DFT results

B2NP (space group R3m) | DFT (PBE) | cell volume per atom: 9 Å3/atom
V3AgO2F6 (space group P2_1/c) | PBE+U | cell volume per atom: 13 Å3/atom
VNbO4 (space group Cmmm), uniaxially strained by +1.5% along [001] | r2SCAN meta-GGA | cell volume per atom: 11 Å3/atom
titanium disilicide (space group Fm-3m) | DFT (PBE) | cell volume per atom: 18 Å3/atom; vs lab value: TiSi2 (Fddd): volume = 14.14 Å³/atom (diffraction)